First-principles data

[DFT-HSE06] wurtzite CdSe in P6₃mc, no. 186, +1% biaxial strain in the (10-10) plane: volume = 29.3 Å³ per atom; vs measured: unstrained CdSe (P63mc): volume = 28.05 Å³/atom (diffraction)
[DFT-PBEsol] Pd2CuSn in I4/mmm, -4.5% biaxial strain in the (010) plane (remark: without LO-TO splitting): highest zone-center phonon = 226 cm⁻¹